compound & space group & case & functional & remark & result & measured \\
\hline
antifluorite dimagnesium silicide & - & -1% isotropic strain within the (111) plane & PBEsol & doubtful: the gap is so narrow that the bands may be crossed or inverted & calculated smallest direct gap 1.917 eV & unstrained Mg2Si (antifluorite, Fm-3m): smallest direct gap 2.27 eV (E0 transition at k = 0, tentative assignment, electroreflectance) \\
BTeF & R3m, No. 160 & - & r²SCAN+rVV10 & - & calculated smallest direct gap 2.896 eV & - \\
Li3PTeSe3 & Cm, No. 8 & +1.5% isotropic strain within the (100) plane & LAK & - & calculated smallest direct gap 2.207 eV & - \\
tin(IV) oxide (SnO2) & P1, No. 1 & - & DSH & - & calculated smallest direct gap 6.693 eV & SnO2 (rutile, P42/mnm): band gap 3.8 eV (powder, UV-vis-NIR diffuse reflectance) \\
Mg5Zn2O7 & I4/mmm, No. 139 & pressure: 10 GPa & HSE06 & - & calculated smallest direct gap 5.774 eV & - \\
HfRuIrAl & F-43m, No. 216 & - & SCAN & - & calculated smallest direct gap 0.339 eV & - \\
MgGa2SiN4 & I-42m, No. 121 & - & HSE06 & - & calculated smallest direct gap 4.375 eV & - \\
NaTlAg2Te2 & P-3m1, No. 164 & with the lattice vectors of NaTlAu2Te2 & WC & - & calculated smallest direct gap 0.210 eV & - \\
rocksalt gallium mononitride & - & +1% axial strain in the [001] direction & WC & - & calculated smallest direct gap 2.626 eV & unstrained GaN (P63mc): band gap 3.39 eV (300 K) \\
ordered Ga0.5Al0.5As0.75P0.25 & Fmm2, No. 42 & - & HSE06 & - & calculated smallest direct gap 2.106 eV & - \\
ordered Cs0.5Li2.5Bi & P3m1, No. 156 & - & TASK & - & calculated smallest direct gap 1.479 eV & - \\
B2NP & P-4m2, No. 115 & -1% axial strain in the [001] direction & HSE03 & - & calculated smallest direct gap 1.113 eV & - \\
ordered Sn0.2Ge0.8Se0.8Te0.2 & R3m, No. 160 & -0.75% isotropic strain within the (0001) plane & HSE06 & - & calculated smallest direct gap 0.669 eV; strain energy Es 0.760 meV/atom; mean in-plane normal stress in the tension-positive convention -0.645 GPa & - \\
CsLaS2 & P63/mmc, No. 194 & with the lattice vectors of CsTbS2 & HISS & - & calculated smallest direct gap 3.638 eV & - \\
Sr2ThLi2Te5 & C2/m & - & DD-RSH-CAM & - & calculated smallest direct gap 1.939 eV & - \\
ordered InP0.875As0.125 & F-43m, No. 216 & - & LDA & - & calculated smallest direct gap 0.195 eV & - \\
ordered Mg0.75Zn0.25O & P3m1, No. 156 & +1.5% isotropic strain within the (0001) plane & LDA & - & calculated smallest direct gap 2.108 eV & - \\
CsKAgSb & P21/m, No. 11 & biaxially strained by -3.6% in the (001) plane, cell otherwise fixed & PBEsol & - & calculated smallest direct gap 0.996 eV & - \\
delafossite silver gallate & R-3m, No. 166 & pressure: 10 GPa & M06-SX & - & calculated smallest direct gap 4.247 eV & AgGaO2 (Pna21) at ambient pressure: band gap 2.2 eV (powder) \\
B3N2As & I-4m2 & +1.5% uniaxial strain along [110] & r2SCAN & - & calculated smallest direct gap 1.388 eV & - \\
Nb4Ir4Ga2BiSb & I-4, No. 82 & - & HSEsol & - & calculated smallest direct gap 1.022 eV; hole effective mass (harmonic mean over directions) 0.445 m_0; shear modulus (VRH average) 82.99 GPa; polycrystalline Young's modulus (Hill) 219.2 GPa; elastic stiffness c11 299.8 GPa; elastic stiffness c12 157.1 GPa & - \\
LiTaOsPb & F-43m & - & PBE0 & - & calculated smallest direct gap 2.600 eV & - \\
GaVO4 & P2/c & on the lattice of GaTaO4 & HSE06 & - & calculated smallest direct gap 2.905 eV & - \\
Sr2OIBr & Ima2, No. 46 & +0.75% isotropic strain within the (100) plane & r²SCANh & - & calculated smallest direct gap 4.712 eV; strain energy Es 0.425 meV/atom; mean in-plane normal stress in the tension-positive convention 0.293 GPa & - \\